{"compound": "ordered In0.375Ga0.625As0.875Sb0.125", "space_group": "Pm, no. 6", "method": "r²SCAN", "volume [Å3/atom]": 25.7}
{"compound": "Au3 Ba1 Sr1", "space_group": "Amm2, no. 38", "method": "r²SCAN", "volume [Å3/atom]": 29.1}
{"compound": "Sc8Si", "space_group": "I4/mmm", "method": "HSE12", "remark": "doubtful: it relaxed to a cell whose proportions differ from the given one's by over 8%", "volume [Å3/atom]": 23.4}
{"compound": "S4 Ta1 W1", "space_group": "P-6m2, no. 187", "method": "LDA", "volume [Å3/atom]": 17.7}
{"compound": "C5H5N3O", "space_group": "P-1, no. 2", "system": "pressure: 6 GPa", "method": "vdW-DF3-opt1", "volume [Å3/atom]": 7.5, "measured": "C5H5N3O (P-1) at ambient pressure: volume = 9.55 Å³/atom (10 K, diffraction)"}
{"compound": "Zr2SnSe6", "space_group": "P-31m", "method": "r2SCAN+D3(BJ)", "volume [Å3/atom]": 26.1}
{"compound": "Cs2Ca2PAs", "space_group": "P21/m", "method": "GGA-PBEsol", "volume [Å3/atom]": 34.7}
{"compound": "Sn", "space_group": "Cmcm", "system": "-1.5% biaxial strain in the (001) plane", "method": "r²SCAN", "volume [Å3/atom]": 37.4, "measured": "unstrained Sn (I41/amd): volume = 27.06 Å³/atom (298 K, diffraction)"}
{"compound": "Mo2As2P", "space_group": "Imm2", "system": "Imm2 order with 10% unlike pairs", "method": "GGA-PBEsol", "volume [Å3/atom]": 16.7}
{"compound": "Sc4ZrAg5", "space_group": "P4/mmm", "method": "BEEF-vdW", "volume [Å3/atom]": 20.7}
{"compound": "CO2", "space_group": "Pbcn", "system": "at 6 GPa", "method": "rVV10", "volume [Å3/atom]": 11.0, "measured": "CO2 (Pa-3) at ambient pressure: volume = 14.82 Å³/atom (150 K, diffraction)"}
{"compound": "C8H8I4", "space_group": "P21/c", "method": "PET-MAD-S 1.6+D3(BJ) (machine-learned potential)", "volume [Å3/atom]": 15.1}
{"compound": "B1 Cd1 Cl2 Cs1 O3 Zn1", "space_group": "R3, no. 146", "system": "pressure: 0.5 GPa", "method": "r²SCAN", "volume [Å3/atom]": 24.6}
{"compound": "Mo1 Pd4", "space_group": "I4/mmm, no. 139", "method": "HSE", "volume [Å3/atom]": 14.9}
{"compound": "MgTaRuCu", "space_group": "F-43m", "method": "r²SCAN", "volume [Å3/atom]": 15.0}
{"compound": "Mn2 Sc2 Ta1", "space_group": "Cmmm, no. 65", "method": "HSE", "remark": "doubtful: it relaxed to a cell whose proportions differ from the given one's by over 8%", "volume [Å3/atom]": 20.8}
{"compound": "C12H12CrO6", "space_group": "R3, no. 146", "system": "pressure: 1 GPa", "method": "r2SCAN+D3(BJ)", "volume [Å3/atom]": 9.1, "measured": "C12H12CrO6 (R3) at ambient pressure: volume = 10.30 Å³/atom (293 K, diffraction)"}
{"compound": "F6 Ti1 Zn1", "space_group": "Fm-3m, no. 225", "system": "pressure: 8 GPa", "method": "AM05", "volume [Å3/atom]": 13.7}
{"compound": "ordered CdS0.8Se0.2", "space_group": "I4/m, no. 87", "system": "+2% strain applied along the [001] axis", "method": "vdW-DF-C09", "volume [Å3/atom]": 20.8}
{"compound": "ordered Mg0.5Hg0.5SnSb2", "space_group": "I-4, no. 82", "method": "LDA", "volume [Å3/atom]": 33.3}
{"compound": "Ca4BiSe2Cl", "space_group": "I4/mmm", "method": "r²SCAN", "volume [Å3/atom]": 28.2}
{"compound": "ordered Mg0.5Cd0.5Sn2O3", "space_group": "Pm, no. 6", "method": "MACE-MPA-0 (machine-learned potential)", "volume [Å3/atom]": 18.9}
{"compound": "NbW6Al", "space_group": "P4/mmm", "system": "+1.6% biaxial strain in the (001) plane", "method": "r²SCAN", "volume [Å3/atom]": 16.3}
{"compound": "L21 FeCo2Ga", "method": "GGA-PBEsol", "volume [Å3/atom]": 11.2, "measured": "volume = 11.80 Å³/atom (diffraction)"}
{"compound": "Bi2 Cl1 Gd1 O4", "space_group": "P4/mmm, no. 123", "system": "ε_biax = -3% in the (001) plane", "method": "PBE0", "volume [Å3/atom]": 16.3, "measured": "unstrained Bi2 Cl1 Gd1 O4 (P4/mmm): volume = 16.75 Å³/atom (diffraction)"}
{"compound": "Cu1 Mn1 Sc2 Si4", "space_group": "Amm2, no. 38", "system": "ε_biax = -2.4% in the (001) plane", "method": "r²SCAN", "volume [Å3/atom]": 13.9}
{"compound": "As1 O4 Ta1", "space_group": "Cmc21, no. 36", "method": "SevenNet-l3i5 (machine-learned potential)", "volume [Å3/atom]": 13.7}
{"compound": "Cu2CrCl6", "space_group": "R3", "method": "rev-vdW-DF2", "remark": "doubtful", "volume [Å3/atom]": 21.0}
{"compound": "Co2 La2 Mg1", "space_group": "Cmmm, no. 65", "method": "SevenNet-l3i5 (machine-learned potential)", "volume [Å3/atom]": 23.6}
{"compound": "Cl2 Cr1 O2", "space_group": "P21, no. 4", "method": "rev-vdW-DF2", "volume [Å3/atom]": 21.0}
{"compound": "Co1 Hf4 Zr1", "space_group": "P4/mmm, no. 123", "method": "r²SCAN", "volume [Å3/atom]": 20.0}
{"compound": "B1 Ga2 In1 P4", "space_group": "P1, no. 1", "method": "r²SCAN", "volume [Å3/atom]": 19.3}